Calculations on MgZnSe2 in Pmn21 with SCAN+rVV10 yield an average electron effective mass of 0.15 m0.

Calculations on Ca2Rh3Ni in R-3m (+1% uniaxial strain along [1-100]) with HSE06 yield a N(E) within ~0.2 eV of E_F of 0.568 states/eV per atom, a strain energy E_s of 0.743 meV per atom and an axial stress under uniaxial loading (tensile positive) of 1.414 GPa.

Calculations on TaCu3 in I4/mmm (on the lattice of TaNi3) with EAM (force field) yield a lowest q = 0 optical phonon frequency ν_opt (minus sign if imaginary) of 164.7 cm-1.

Calculations on Zr3NiCu2Al3 in P-62m with LDA yield a N(E) within ~0.2 eV of E_F of 0.522 states/eV per atom.

Calculations on Zr2PbGeS6Se2 in Cm with rVV10 yield a volume per atom of 24.3 Å^3/atom.

Calculations on Al5P3Sb2 in I-4m2 with r2SCAN yield a calculated VBM–CBM gap of 1.21 eV.

Calculations on AlGaSe4 in P1 with GAM (remark: doubtful: it includes the strain energy of another functional's geometry) yield an enthalpy of mixing ΔH_mix from the P-1 end members GaSe2 and AlSe2 of 1.594 meV per atom.

In the lab, unstrained Cu2ZnSnS4 (I-4) shows a volume of 20.02 Å³/atom (293 K, diffraction). Calculations on kesterite-type Cu2ZnSnS4 (biaxially strained by -2.4% in the (001) plane) with PBEsol yield a volume per atom of 19.1 Å^3/atom.